First-principles data

rutile GeO2 (space group P4_2/mnm) (+1.5% biaxial strain in the (001) plane) was studied in DFT (PBEsol), where its volume per atom equals 9.6 Å³/atom. As measured, unstrained GeO2 (P42/mnm) has a volume of 9.20 Å³/atom (diffraction). Ru4Al3Si (space group Im-3m) was studied in DFT (PBEsol), where its volume per atom equals 12.9 Å³/atom. MgZnO2 (space group R-3m) (-1.6% uniaxial strain along [1-100]) was studied in PET-OMAD-S (machine-learned potential), where its volume per atom equals 9.5 Å³/atom. Within DFT (PBE), ScInYN3 (scandium indium yttrium nitride) (space group P3m1) is found to have a volume per atom of 13.1 Å³/atom. YAlN2 (yttrium aluminum nitride) (space group P3m1) (+2% biaxial strain in the (0001) plane) was studied in DFT-LDA, where its volume per atom equals 14.0 Å³/atom. Within PET-MAD-S 1.6 (machine-learned potential), cubic diamond (C) (-2% biaxial strain in the (001) plane) is found to have a volume per atom of 5.4 Å³/atom. In experiments on unstrained C (Fd-3m), the volume is 5.67 Å³/atom (diffraction). Within DFT-LDA, the Nb-W-Mo compound NbWMo2 (space group Cmmm) is found to have a volume per atom of 15.5 Å³/atom. Within r2SCAN+D3(BJ), 2H-SnS2 is found to have a volume per atom of 23.0 Å³/atom. Within DFT (PBEsol), rock-salt HfN (space group Fm-3m) (+2.4% biaxial strain in the (110) plane) is found to have a volume per atom of 11.8 Å³/atom. Experiment gives unstrained HfN (Fm-3m) a volume of 11.53 Å³/atom (diffraction). Al2AsSb (space group P-4m2) (+1.5% biaxial strain in the (001) plane) was studied in PET-OMat-S (machine-learned potential), where its volume per atom equals 27.2 Å³/atom. Within SevenNet-0 (machine-learned potential), NaAsCO (space group R3m) (remark: doubtful: it relaxed to a cell whose proportions differ from the given one's by over 8%) is found to have a volume per atom of 36.5 Å³/atom. AlB2-type MgB2 (-0.5% uniaxial strain along [11-20]) was studied in DFT (PBEsol), where its volume per atom equals 9.4 Å³/atom. In experiments on unstrained MgB2 (P6/mmm), the volume is 9.68 Å³/atom (diffraction).